crystal & space group & system & method & remark & result & experiment \\
\hline
AsSbCl3I3 & P3 & sheet, 2 layers & r2SCAN+rVV10 & doubtful & VBM depth below vacuum 6.99 eV & - \\
Ni2Mn & - & slab cut parallel to the (110) plane, about 8 Å thick, with Fe for the outermost Ni & WC & - & net magnetic moment μ 2.33 μB/atom & - \\
orthorhombic tungsten diphosphide & - & (010) surface plane, 11.1 Å film & PBE & - & near-Fermi-level density of states (DOS, window half-width ≈ 0.2 eV) 0.379 states/eV per atom & - \\
Al4GaN5 & R3m, rhombohedral & - & r2SCAN & doubtful: it includes the strain energy of another functional's geometry & ΔEf -1.46 eV/atom & - \\
CuZrSiAs & P4/nmm, tetragonal & - & optB88-vdW & - & computed electronic band gap 0.00 eV & - \\
CaC2-type barium peroxide & - & Na_Ba center, 1 in 8 & r2SCAN+D3(BJ) & - & computed widest gap in the density of states around EF 2.792 eV; computed gap between the highest occupied and lowest unoccupied levels 0.000 eV & - \\
GaInSe2 & Cm, monoclinic & nanosheet, 2 layers & PBE+rVV10L & - & conduction band minimum below the vacuum level 4.41 eV & - \\
cubic aluminum nitride & F-43m, cubic & Se_N center, 1 in 27 & PBEsol & doubtful: it includes the strain energy of another functional's geometry & substitution energy 5.00 eV & - \\
magnesium germanium nitride & P3m1, trigonal & (11-20) surface plane, 6.4 Å film & HSE06 & - & computed minimum direct band gap 2.247 eV & MgGeN2 (Pna21): band gap 4.28 eV (film, optical transmittance) \\
zirconium dodecaboride & Fm-3m, cubic & (001) surface plane, 3.7 Å film & PBE & - & computed electronic band gap 0.00 eV & bulk ZrB12 (Fm-3m): band gap 0 eV (a metal, no gap) \\
MoS2 & - & Fe substituting for Mo in a sheet, 25% Fe & PBE & - & VBM depth below vacuum 5.20 eV & - \\
cobalt distannide & - & slab cut parallel to the (101) plane, about 8 Å thick, with Bi for the outermost Sn & r2SCAN & - & E_vac − EF 4.05 eV & - \\
fluorite-type barium chloride & - & neutral V_Ba center, 24-atom cell & PBE+D3(BJ) & - & computed widest gap in the density of states around EF 5.320 eV; computed gap between the highest occupied and lowest unoccupied levels 0.000 eV & - \\
silver nitrite & Imm2, orthorhombic & C_N center, 1 in 8 & PET-OMat-S+D3(BJ) (machine-learned potential) & doubtful: it relaxed to a cell whose proportions differ from the given one's by over 8% & substitution energy -1.10 eV & - \\
2H-tungsten ditelluride & P63/mmc, hexagonal & - & rev-vdW-DF2 & - & average volume per atom 25.5 A^3/atom & - \\
zircon-type ZrSiO4 & - & - & r2SCAN & - & average volume per atom 11.0 A^3/atom & volume 10.94 Å³/atom (diffraction) \\
NiCo2Fe3 & Cmmm, orthorhombic & - & PBE & - & unit cell dimension a 3.892 Å; b 11.68 Å; cell length c 3.029 Å; density ρ 8.301 g cm⁻³; ⟨dNN⟩ 2.455 Å; shortest nearest-neighbor distance 2.445 Å & - \\
Ge2BiSbTe5 & Cm, monoclinic & - & r2SCAN & - & unit cell dimension a 13.68 Å; b 6.129 Å; cell length c 9.642 Å; density ρ 6.273 g cm⁻³; ⟨dNN⟩ 2.818 Å; β (conventional cell) 133.1 degrees & - \\
palladium & - & slab cut parallel to the (001) plane, about 14 Å thick, with Cu for the outermost Pd & PBEsol & - & net magnetic moment μ 0.00 μB/atom & - \\
ZrHf & - & slab cut parallel to the (11-20) plane, about 10 Å thick, with Ga for the outermost Hf & PBEsol & - & E_vac − EF 3.67 eV & - \\
wurtzite indium phosphide & P63mc, hexagonal & (11-20) surface plane, 8.3 Å film & r2SCAN & - & ⟨dNN⟩ 2.517 Å; film thickness (nucleus to nucleus) 6.663 Å; shortest nearest-neighbor distance 2.493 Å & - \\
Hf5S2Se8 & P3m1 & Sb substituting for Se (site 2 of 8), 12.5% Sb & PBEsol0 & - & computed gap between the highest occupied and lowest unoccupied levels 0.000 eV & - \\
AlGa2PAs2 & Imm2, orthorhombic & (010) surface plane, 12.0 Å film & HSE06@PBE & - & computed minimum direct band gap 2.129 eV & - \\
InPtLa & P-62m, hexagonal & (10-10) surface plane, 6.7 Å film & PBE & - & near-Fermi-level density of states (DOS, window half-width ≈ 0.2 eV) 0.908 states/eV per atom & - \\
quartz (silica) & P3221, trigonal & - & MACE-MPA-0+D3(BJ) (machine-learned potential) & - & average volume per atom 12.6 A^3/atom & volume 12.55 Å³/atom (diffraction) \\
copper indium telluride & I-42d, tetragonal & (110) surface plane, 8.7 Å film & HSE06 & - & VBM depth below vacuum 5.13 eV & - \\
ZrSSe & - & neutral V_Se center (site 2 of 3) in a sheet, 24-atom cell & PBE & - & separation of the outermost nuclei along the surface normal 3.455 Å; mean outward displacement of first-shell atoms from the defect site 0.386 Å; maximum host-atom displacement 0.391 Å & - \\
GaInO3 & Cm, monoclinic & - & PBE & - & computed electronic band gap 1.13 eV & GaInO3 (β-Ga2O3 type, C2/m): band gap 3.3 eV (approximate) \\
TiHfSr2O6 & Fm-3m, cubic & - & PBE & - & relative permittivity εr (electronic contribution, averaged over directions) 5.173; long-wavelength index of refraction (isotropic average) 2.274; Δn (ne − no) 0.000 & - \\
InAl3AsP3 & Cm & - & r2SCAN & - & energy relative to the composition-weighted average of InAl3P4 and InAl3As4 in their I-42m forms 3.203 meV per atom & - \\
TiSi & Cmmm & (100) surface, 3.7 Å film & vdW-DF-cx & - & E_vac − EF 3.43 eV & - \\
FeCoN & Pmn21 & (100) surface, 7.0 Å film & PBE & - & ⟨dNN⟩ 1.855 Å; film thickness (nucleus to nucleus) 5.666 Å; shortest nearest-neighbor distance 1.787 Å & - \\